1. NiPt2P6 (space group Pbca): HSE06 calculated direct gap Eg^dir 0.88 eV, calculated fundamental gap including spin–orbit effects 0.39 eV
2. Si₃N₄ (space group C2/m): HSE06 calculated direct gap Eg^dir 4.65 eV [experiment: Si3N4 (Fd-3m): band gap = 5.05 eV]